Computed values

formula & space group & system & functional & remark & mean atomic volume [A^3/atom] & expt. \\
\hline
KLaSn$_2$O$_6$ & #123 & - & SevenNet-l3i5 (machine-learned potential) & - & 14 & - \\
Ba$_2$TiSnO$_6$ & #225 & under biaxial strain of -0.8% in the (001) plane & PET-OMat-S (machine-learned potential) & - & 14 & - \\
LaB$_{12}$Pb & #123 & under biaxial strain of -2% in the (001) plane & GGA-PBEsol & - & 10 & - \\
CoRu$_2$P$_2$O$_{10}$ & #14 & - & PBE+U & - & 12 & - \\
KLiTa2O6 & Pmm2 & -1.6% uniaxial strain along [010] & MACE-MPA-0 (machine-learned potential) & - & 13 & - \\
Ta$_2$HfSi$_6$ & #21 & - & MACE-MPA-0 (machine-learned potential) & - & 15 & - \\
hcp Tc & P63/mmc & +2.4% uniaxial strain along [1-100] & GGA-PBE & - & 15 & unstrained Tc (P63/mmc): volume 14.30 Å³/atom (diffraction) \\
Pt3Al & Pm-3m & +3% uniaxial strain along [110] & EAM (force field) & - & 15 & - \\
GeBi$_3$InTe$_7$ & #156 & - & rVV10 & - & 34 & - \\
MgZnO$_2$ & #8 & ordered variant in Cm & SevenNet-0 (machine-learned potential) & - & 12 & - \\
Ge2SnTiO6 & P4/mmm & - & GGA-PBE & - & 13 & - \\
AgNO3 & R3c & - & MACE-MPA-0+D3(BJ) (machine-learned potential) & doubtful: it relaxed to a cell whose proportions differ from the given one's by over 8% & 13 & AgNO3 (Pbca): volume 12.97 Å³/atom (diffraction) \\
hexagonal W₃ReS₈ & P6̄m2 & - & PBE+D3(BJ) & - & 17 & - \\
In3P2Sb & I-4m2 & - & GGA-PBEsol & - & 28 & - \\
dicalcium germanide & #62 & - & GGA-PBEsol & - & 27 & Ca2Ge (P63mc): volume 31.39 Å³/atom (diffraction) \\
Cd$_2$SSe & #12 & under biaxial strain of -1.5% in the (100) plane & WC & - & 21 & - \\
CsCl-type GdMg & - & - & r²SCAN & - & 28 & volume 27.96 Å³/atom (diffraction) \\
Ti2CCd & P63/mmc & - & GGA-PBE & - & 15 & - \\
HfSiGe$_2$ & #115 & - & GGA-PBEsol & - & 24 & - \\
Sn$_4$ZnSe$_5$ & #139 & 3 GPa & LDA & - & 23 & - \\
hafnium titanate & #11 & - & r²SCAN & - & 11 & - \\
BiSbTe$_3$ & #26 & - & GGA-PBE & - & 37 & - \\
zinc-blende cadmium selenide & #216 & under biaxial strain of -1.5% in the (111) plane & GGA-PBEsol & - & 28 & unstrained CdSe (P63mc): volume 28.05 Å³/atom (diffraction) \\
rock-salt silver bromide & #225 & - & PBE+D3 & - & 24 & volume 24.04 Å³/atom (diffraction) \\